{"formula": "V2S5", "sg": "P21/m", "case": "-0.5% equibiaxial strain in (001)", "xc": "HSE06+D3(BJ)", "calculated smallest direct gap [eV]": 0.472, "energy relative to the unstrained cell [meV/atom]": 0.400, "mean in-plane stress, positive in tension [GPa]": -0.655}
{"formula": "TiC", "sg": "I4/mmm", "xc": "BEEF-vdW", "volume [Å³/atom]": 10.2, "observed": "TiC (Fm-3m): volume 10.13 Å³/atom (diffraction)"}
{"formula": "Mg2Mn3O8", "sg": "P63mc", "xc": "PBEsol", "largest spin moment on one atom [μB]": 2.519}
{"formula": "MoBr6", "sg": "R-3", "xc": "r2SCAN", "calculated band gap [eV]": 0.41}
{"formula": "KHI2", "sg": "I4/mcm", "xc": "r2SCAN", "remark": "without LO-TO splitting", "highest zone-center phonon frequency [cm-1]": 754}
{"formula": "TiIr2Al", "sg": "I4/mmm", "xc": "PET-OMat-S (machine-learned potential)", "lowest optical phonon at the zone centre (negative if imaginary) [cm⁻¹]": 113.3}
{"formula": "ZrN2O6F2", "sg": "P-3m1", "xc": "SevenNet-0+D3(BJ) (machine-learned potential)", "remark": "without LO-TO splitting", "highest zone-center phonon frequency [cm-1]": 1093}
{"formula": "ordered Cd0.75Zn0.25Se0.5Te0.5", "sg": "P3m1", "xc": "PBEsol", "shear modulus (Hill average) [GPa]": 16.32, "Young's modulus (Hill average) [GPa]": 43.96, "elastic constant C11 [GPa]": 70.35, "elastic constant C12 [GPa]": 38.73, "elastic constant C13 [GPa]": 32.50}
{"formula": "Mg7Se6Te", "sg": "R3m", "xc": "PBEsol", "remark": "without LO-TO splitting", "highest zone-center phonon frequency [cm-1]": 329}
{"formula": "CdN6", "sg": "C2", "case": "[100] axis strained uniaxially by +2.4%", "xc": "r2SCAN", "remark": "without LO-TO splitting", "highest zone-center phonon frequency [cm-1]": 2185}
{"formula": "Rb2AgF3", "sg": "Immm", "xc": "r2SCAN+SOC", "formation energy [eV/atom]": -2.26}
{"formula": "NiInAs", "sg": "P4/nmm", "xc": "PBEsol", "remark": "without LO-TO splitting", "highest zone-center phonon frequency [cm-1]": 209}
{"formula": "SnHfSi2O7", "sg": "C2", "xc": "r2SCAN+D3(BJ)-ATM", "mean electron effective mass [m_e]": 1.12}
{"formula": "Ga3Bi3Te4Se2", "sg": "P-1", "xc": "r2SCAN", "density [g/cm³]": 7.039, "mean distance to the nearest neighbour [Å]": 2.993, "lattice constant a [Å]": 7.559, "lattice constant b [Å]": 7.571, "lattice constant c [Å]": 7.589, "mean distance from Te to its 6 nearest neighbours [Å]": 3.131}
{"formula": "chalcopyrite Ga0.5Al0.5N", "case": "-1.5% equibiaxial strain in (001)", "xc": "r2SCAN", "energy relative to the unstrained cell [meV/atom]": 4.649, "mean in-plane stress, positive in tension [GPa]": -4.550}
{"formula": "GdScO2", "sg": "R-3m", "case": "at 12 GPa", "xc": "optB86b-vdW+U", "volume [Å³/atom]": 15.9}
{"formula": "BiSbSiO5", "sg": "Cm", "xc": "r2SCAN", "hole mass (harmonic mean over directions) [m_e]": 2.944, "shear modulus (Hill average) [GPa]": 38.18, "Young's modulus (Hill average) [GPa]": 98.16, "highest zone-centre vibration of the computed cell [cm⁻¹]": 1044, "energy of mixing from Bi2SiO5 and Sb2SiO5 in the Cmc21 structure [meV/atom]": 4.376, "Poisson's ratio (Hill average)": 0.285}
{"formula": "IF3", "sg": "Cmc21", "xc": "PET-MAD-S 1.6+D3(BJ) (machine-learned potential)", "remark": "doubtful: it relaxed to a cell whose proportions differ from the given one's by over 8%", "volume [Å³/atom]": 16.9}
{"formula": "GaAlAs2", "sg": "P2/m", "xc": "PBEsol", "remark": "without LO-TO splitting", "highest zone-center phonon frequency [cm-1]": 394}
{"formula": "V3MoSi2", "sg": "Fmm2", "xc": "MACE-MPA-0 (machine-learned potential)", "bulk modulus [GPa]": 189}
{"formula": "Ir4Tl4AlB", "sg": "C2/m", "xc": "PBEsol", "density of states within about 0.2 eV of the Fermi level [states/eV per atom]": 0.369}
{"formula": "Zr4NiCu", "sg": "P4/mmm", "xc": "LDA", "remark": "doubtful: it includes the strain energy of another functional's geometry", "formation energy [eV/atom]": -0.19}
{"formula": "MgHgTe2", "sg": "P-4m2", "case": "+1% biaxial strain in the (001) plane", "xc": "PET-OMat-S+D3(BJ) (machine-learned potential)", "volume [Å³/atom]": 34.2}
{"formula": "IrNi", "sg": "Pmmn", "xc": "r2SCAN", "density of states within about 0.2 eV of the Fermi level [states/eV per atom]": 1.133, "mean Fermi velocity [10⁵ m/s]": 3.008, "Drude plasma energy (mean over directions) [eV]": 5.527, "resistivity times mean free path, ρλ (mean over directions) [10⁻¹⁶ Ω m²]": 6.877}